Calculated properties

Compound  Space group  Case  Theory  Remark  Result  experimental value
CoNi₃  P6₃/mmc  -  PBEsol  -  lattice parameter along the a axis 4.898 Å; cell parameter along the c axis 4.003 Å; mass per unit volume 9.386 g cm⁻³; nearest-neighbor distance averaged over all atoms 2.441 Å; distance from nickel to the closest atom in its first coordination shell 2.439 Å; longest Ni bond length in the first coordination shell 2.458 Å  -
NiPd2Sn4  Cm  -3% biaxial strain in the (010) plane  HSE06  -  theoretical VBM–CBM gap 0.00 eV  -
Ni₈Pt₂FeMn₅  P1̄  -  LDA  -  N(E) within ~0.4 eV of EF 1.381 states/eV per atom; spin polarization near the Fermi level 13.67 %; highest spin moment of any atom 2.921 μ_B  -
TaRb₃SeTe₃  Cmc2₁  Cm ordered phase, 40% dissimilar pairs  PBEsol  -  formation energy per atom -0.81 eV atom⁻¹  -
AlTi₃N₂  P6₃/mmc  -  SevenNet-l3i5 (machine-learned potential)  -  polycrystalline shear modulus in the Voigt-Reuss-Hill approximation 97.66 GPa; VRH-averaged elastic modulus E 250.9 GPa; elastic stiffness constant C11 334.5 GPa; elastic stiffness constant C12 139.5 GPa; elastic stiffness constant C13 112.9 GPa; elastic stiffness constant C33 346.4 GPa  -
scheelite SrWO4  I41/a  +3% uniaxial strain along [110]  LDA  -  theoretical Eg (direct) 4.411 eV  -
NiSeTe  P2₁3  under 5 GPa  PET-OMat-S (machine-learned potential)  -  average volume per atom 18.6 Å^3/atom  -
In₄Ag₃  R3̄m  -  PBEsol  -  average volume per atom 21.0 Å^3/atom  -
quartz (SiO₂)  P3₁21  -  GW (G₀W₀@PBEsol)  -  theoretical VBM–CBM gap 8.83 eV  band gap 9.0 eV (quartz, approximate)
MnN  I4/mmm  +2% biaxial strain in the (100) plane  PBEsol  -  cell parameter along the c axis 4.120 Å; mass per unit volume 6.549 g cm⁻³; nearest-neighbor distance averaged over all atoms 2.060 Å; distance from nitrogen to the closest atom in its first coordination shell 2.060 Å; longest N bond length in the first coordination shell 2.060 Å; strain component in the direction normal to (100) -1.165 %  unstrained MnN (I4/mmm): a = 2.994, c = 4.175 Å (synchrotron powder X-ray diffraction)
CH7F5N6O2S  P-1  at 1 GPa  rVV10  doubtful  hole conductivity effective mass (directional harmonic mean) 7.837 m0  -
C₁₄H₁₂N₂O₄  P1̄  biaxially strained by +1.6% in the (001) plane, cell otherwise fixed  r2SCAN+D3(BJ)  doubtful  hole conductivity effective mass (directional harmonic mean) 3.659 m0  -
Bi₂SrS₄  R3m  -  B1WC  -  theoretical VBM–CBM gap 0.25 eV  -
MoCr₂S₂Se₄  P3m1  -  HSE06  -  E_onset (α = 10 μm⁻¹) 1.556 eV; reflectivity at 589 nm 41.61 %; optical constant n at 589 nm 4.215; 589 nm extinction coefficient 1.297; optical constant n at 193 nm 1.343; 193 nm extinction coefficient 2.129  -
ordered Ti₃Te₀.₅S₀.₅  Amm2  Amm2 ordered phase, 67% dissimilar pairs  r2SCAN+rVV10  -  average volume per atom 16.6 Å^3/atom  -
NbTiCrN₃  I4mm  -  PBEsol  not the ground state  magnetic moment per atom 0.33 Bohr magnetons per atom  -
Mg3Bi2S2Cl8  C2/m  -  r2SCAN+D3(BJ)  -  mass per unit volume 3.828 g cm⁻³; nearest-neighbor distance averaged over all atoms 2.578 Å; lattice parameter along the a axis 12.51 Å; lattice constant b 7.518 Å; cell parameter along the c axis 8.811 Å; angle β between the conventional lattice vectors a and c 118.6 degrees  -
C₈H₇PO₂  P2₁  -  HSE06+D3(BJ)  doubtful: it includes the strain energy of another functional's geometry  formation energy per atom -0.12 eV atom⁻¹  -
Co₅Hf₄Mg  P4/mmm  -  MACE-MPA-0 (machine-learned potential)  -  elastic stiffness constant C44 54.15 GPa; VRH Poisson's ratio 0.299; aggregate compressional wave velocity VP 4.249 km/s; aggregate shear-wave velocity VS 2.275 km/s; ΘD (elastic) 303.5 K  -
B₅AlN₄P₂  R3  -  r2SCANh  -  theoretical Eg (direct) 3.569 eV  -
TlZn₂Y₂  P4/mbm  -  HSE06  -  average volume per atom 23.2 Å^3/atom  -
AlNi₂Mg  P4/mmm  -  PBEsol  -  lowest ω_opt(Γ) (< 0 if imaginary) 171.2 1/cm  -
SnCdPb₂S₄  P4mm  -  r2SCAN  -  lattice parameter along the a axis 4.134 Å; cell parameter along the c axis 11.66 Å; mass per unit volume 6.449 g cm⁻³; nearest-neighbor distance averaged over all atoms 2.728 Å; distance from sulfur to the closest atom in its first coordination shell 2.599 Å; longest S bond length in the first coordination shell 3.290 Å  -
LiNaB₂C₂  P6̄m2  -  MS2  -  theoretical Eg (direct) 1.413 eV  -
GaCdInF₆  P312  -  SOGGA11-X  -  E_onset (α = 10 μm⁻¹) 5.874 eV; reflectivity at 589 nm 4.505 %; optical constant n at 589 nm 1.539; 589 nm extinction coefficient 0.000; optical constant n at 193 nm 1.583; 193 nm extinction coefficient 0.990  -
CoFeTaTi  F4̄3m  biaxial ε∥ = -3%, (001) plane  LDA  -  average volume per atom 12.7 Å^3/atom  -
PdIr₃La₂Si₄  P4̄m2  -  r2SCAN  -  average volume per atom 17.8 Å^3/atom  -
YbFCl  P4/nmm  at 3 GPa  TASK  4f levels left out  median optical transition energy 13.10 eV  -
AgPt₄Ba  F4̄3m  -  PET-OMat-S (machine-learned potential)  -  lowest ω_opt(Γ) (< 0 if imaginary) 45.12 1/cm  -
SnGeSe  P4/nmm  -  r2SCAN  -  formation energy per atom 0.03 eV atom⁻¹  -
ordered Sc₄.₅Al₁.₅N  P3̄m1  under 16 GPa  r2SCAN  -  average volume per atom 16.3 Å^3/atom  -
Ga₄BPAs₄  Imm2  biaxial ε∥ = +2%, (100) plane  GFN1-xTB (tight binding)  -  strain-induced change in total energy 7.436 meV per atom; average in-plane stress (tensile positive) 2.714 GPa  -